Simulation summary

When unstrained AlN (P63mc) is measured, the volume is 10.43 Å³/atom (diffraction).
Q: What does MACE-MPA-0+D3(BJ) (machine-learned potential) give for AlN (F-43m, no. 216) (ε_biax = +2% in the (111) plane)?
A: The V/N is 10.8 A^3/atom.

Task: estimate the Stillinger-Weber (force field) result for CdZnSeTe (P3m1, no. 156).
Answer: V/N 27.8 A^3/atom

Q: What does DFT (PBE) give for Ba2Hf2N3F3 (P-4m2)?
A: The V/N is 15.8 A^3/atom.

As measured, BaFBr (P4/nmm) has a volume of 25.20 Å³/atom (diffraction).
Task: estimate the DFT (PBE) result for PbFCl-type BaFBr.
Answer: V/N 26.1 A^3/atom

Q: What does MACE-MPA-0 (machine-learned potential) give for ScYSi2O7 (C2)?
A: The V/N is 12.5 A^3/atom.

Task: estimate the PET-OMat-S (machine-learned potential) result for Cu2Ge (P63/mmc, no. 194) (pressurized to 6 GPa).
Answer: V/N 13.1 A^3/atom

Q: What does SevenNet-l3i5 (machine-learned potential) give for Ge2STe (P4/mmm, no. 123) (pressurized to 6 GPa)?
A: The V/N is 21.8 A^3/atom.

Q: What does DFT (PBEsol) give for HfTiS4 (I-4m2, no. 119) (pressurized to 5 GPa)?
A: The V/N is 19.1 A^3/atom.

Task: estimate the PET-MAD-S 1.6 (machine-learned potential) result for Ga3Al2N5 (I-4m2, no. 119) (under uniaxial strain of -1% in the [100] direction).
Answer: V/N 10.9 A^3/atom

Experimentally, Ag3VO4 (C2/c) has a volume of 14.58 Å³/atom (100 K, diffraction).
Q: What does revTPSS give for α-Ag3VO4?
A: The V/N is 14.2 A^3/atom.

Q: What does MACE-MPA-0 (machine-learned potential) give for InCuO (P4322, no. 95) (pressurized to 6 GPa)?
A: The V/N is 16.2 A^3/atom.

Q: What does DFT (PBEsol) give for GeP2Te4 (I-4m2, no. 119)?
A: The V/N is 25.4 A^3/atom.

Task: estimate the DFT (PBEsol) result for Nb5CN4 (P-6m2, no. 187) (pressurized to 12 GPa).
Answer: V/N 10.4 A^3/atom

Measurements on unstrained ReO3 (Pm-3m) find a volume of 13.02 Å³/atom (diffraction).
Q: What does MACE-MPA-0 (machine-learned potential) give for cubic ReO3 (under uniaxial strain of +1% in the [001] direction)?
A: The V/N is 13.7 A^3/atom.

Task: estimate the PET-OMAD-S (machine-learned potential) result for CdPb3Te4 (Pm-3m, no. 221).
Answer: V/N 32.0 A^3/atom

Q: What does DFT (PBEsol) give for PbSnSSe (Amm2) (at 4 GPa)?
A: The V/N is 23.6 A^3/atom.

Task: estimate the DFT (PBEsol) result for Li2TaNbO6 (R3, no. 146) (under uniaxial strain of +0.8% in the [11-20] direction).
Answer: V/N 10.6 A^3/atom

Task: estimate the PET-OMAD-S (machine-learned potential) result for AgCu5Sn2 (Pmm2, no. 25) (ε_biax = +0.8% in the (001) plane).
Answer: V/N 14.7 A^3/atom

Q: What does MACE-MPA-0 (machine-learned potential) give for Ba2ZrSnO6 (Fm-3m, no. 225)?
A: The V/N is 15.0 A^3/atom.

Q: What does DFT (PBEsol) give for In2AlP2Sb (Imm2)?
A: The V/N is 26.5 A^3/atom.

Q: What does DFT (PBE) give for Pb2GaSbO6 (P4/mmm) (-2% biaxial strain in the (100) plane)?
A: The V/N is 12.7 A^3/atom.

As measured, unstrained TiSi2 (Fddd) has a volume of 14.14 Å³/atom (diffraction).
Q: What does DFT (PBE) give for C54 TiSi2 (Fddd) (-1.2% biaxial strain in the (001) plane)?
A: The V/N is 13.9 A^3/atom.

As measured, ZnSe (F-43m) has a volume of 22.55 Å³/atom (diffraction).
Task: estimate the r2SCAN+D3(BJ) result for ZnSe (P4/nmm).
Answer: V/N 22.2 A^3/atom

Task: estimate the DFT (PBE) result for Tl6BiSbO6 (Cm).
Answer: V/N 25.0 A^3/atom

Q: What does DFT (PBEsol) give for GeSi9C2 (Pm, no. 6) (under uniaxial strain of +2% in the [100] direction)?
A: The V/N is 16.4 A^3/atom.

Q: What does DFT (PBEsol) give for Sn3SiGe4 (P3m1, no. 156)?
A: The V/N is 26.7 A^3/atom.

Task: estimate the DFT (PBEsol) result for ZnTeO4 (F-43m, no. 216).
Answer: V/N 26.3 A^3/atom

Task: estimate the DFT-LDA result for Pt3Ni2Ge2Si3 (Cmmm, no. 65) (pressurized to 16 GPa).
Answer: V/N 13.0 A^3/atom

Task: estimate the MACE-MPA-0 (machine-learned potential) result for Ta7WC6Si2 (Cm, no. 8) (under uniaxial strain of -0.8% in the [001] direction).
Answer: V/N 12.6 A^3/atom

When La3In (Pm-3m) is measured, the volume is 32.88 Å³/atom (diffraction).
Q: What does PET-OMat-S (machine-learned potential) give for La3In (P63/mmc, no. 194)?
A: The V/N is 33.0 A^3/atom.

Q: What does DFT (PBEsol) give for Ta2Nb2CN3 (I4/mmm, no. 139)?
A: The V/N is 10.6 A^3/atom.

Task: estimate the PBEsol+D3(BJ) result for Ga2AlAs3 (I-4m2, no. 119) (ε_biax = +1% in the (001) plane).
Answer: V/N 22.6 A^3/atom